Compound; Space group; Case; Method; Calculated VBM–CBM gap [eV]; expt.
La3Ni2Au; P4/mmm; on the lattice of Y3Ni2Au; BEEF-vdW; 0.00; -
TiMoTe4; Pmmn, no. 59; using the ZrMoTe4 cell parameters; hybrid DFT (HSE06); 0.00; -
Zr2PtNiGe2; P-4m2, no. 115; using the Ti2PtNiGe2 cell parameters; PBEsol+DMFT; 0.37; -
Mg2HgSn; Fm-3m, no. 225; -; DFT (r2SCAN); 0.00; -
AuTe2S; Cm, no. 8; -; hybrid DFT (HSE06); 0.00; -
CsNbS3; Amm2; -; optB88-vdW; 1.01; -
TaNbPt; Fmmm; on the lattice of TaNbCo; HSE12s+SOC; 0.00; -
Cd5HgS6; P3m1; -; DFT (r2SCAN); 1.06; -
ReCoB2; Amm2, no. 38; -; HSEsol; 0.00; -
TaNO; C2/m, no. 12; -1.2% (100) biaxial strain; DFT (PBEsol); 2.28; unstrained TaNO (C2/m): optical gap = 2.15 eV (roughly, at an unstated temperature)
Ba2SrCaO8; Immm, no. 71; -; DFT (r2SCAN); 3.15; -
Pb4SeS3; Pm-3m, no. 221; -; GW (G0W0 from PBE); 0.52; -
aluminium thiophosphate; I-4, no. 82; -3% (001) biaxial strain; hybrid DFT (HSE06); 3.47; -
TiZrBi; I4/mmm, no. 139; -; HSEsol; 0.00; -
Cs3Li3P2; R-3m, no. 166; using the Cs3Li3As2 cell parameters; DD-r2SCANH; 2.37; -
SrAu2Sn2; I4/mmm, no. 139; -; WC; 0.00; -